Calculated properties

MnFe3Co3Pt [P4mm]
functional: HSE06
remark: not the ground state
average DOS within approximately ±0.2 eV of the Fermi level: 0.312 states/eV per atom
spin polarisation of the electronic states near the Fermi level: -35.58 %
largest single-site spin moment (m_max): 4.127 μ_B

monoclinic MnGeTe4 [C2/m]
functional: HSE06
average DOS within approximately ±0.2 eV of the Fermi level: 0.452 states/eV per atom
spin polarisation of the electronic states near the Fermi level: 28.23 %
largest single-site spin moment (m_max): 3.979 μ_B

tetragonal YRh2B2C [I4/mmm], at 20 GPa
functional: r²SCAN+SOC
average DOS within approximately ±0.2 eV of the Fermi level: 0.301 states/eV per atom

orthorhombic UPt [Cmcm], (001)-plane biaxial strain: +3.6%
functional: TM
average DOS within approximately ±0.2 eV of the Fermi level: 1.829 states/eV per atom
mean Fermi speed: 1.773 10⁵ m/s
spin polarisation of the electronic states near the Fermi level: 37.60 %

cubic Sc2IrZn [Fm-3m]
functional: LDA (VWN)
average DOS within approximately ±0.2 eV of the Fermi level: 0.557 states/eV per atom
mean Fermi speed: 5.139 10⁵ m/s

cubic Fe3Ge [Pm-3m], uniaxial strain ∥ [001]: -1%
functional: PBEsol+SOC
average DOS within approximately ±0.2 eV of the Fermi level: 0.774 states/eV per atom
largest single-site spin moment (m_max): 2.143 μ_B
maximum absolute site-resolved orbital moment m_orb: 0.057 μ_B
lab value: unstrained Fe3Ge (Pm-3m): ordered moment 2.2 μB (for Fe, by magnetisation measurements)

trigonal HfTaNbN3 [P3m1]
functional: PBEsol
average DOS within approximately ±0.2 eV of the Fermi level: 0.390 states/eV per atom

orthorhombic LaIrAg [Imma]
functional: r2SCAN
average DOS within approximately ±0.2 eV of the Fermi level: 0.466 states/eV per atom

orthorhombic Hg2Sn2STe3 [Pmmm], same cell size and shape as Pb2Sn2STe3
functional: PBEsol
average DOS within approximately ±0.2 eV of the Fermi level: 0.390 states/eV per atom

monoclinic Hf2V2C3 [C2/m]
functional: AM05
average DOS within approximately ±0.2 eV of the Fermi level: 0.412 states/eV per atom

tetragonal CrNi8 [I4/mmm]
functional: r2SCAN
average DOS within approximately ±0.2 eV of the Fermi level: 1.166 states/eV per atom
spin polarisation of the electronic states near the Fermi level: -11.47 %
largest single-site spin moment (m_max): 2.602 μ_B

monoclinic Fe2Ir4Cu3 [C2/m]
functional: PBEsol
average DOS within approximately ±0.2 eV of the Fermi level: 0.920 states/eV per atom
spin polarisation of the electronic states near the Fermi level: 17.41 %
largest single-site spin moment (m_max): 2.404 μ_B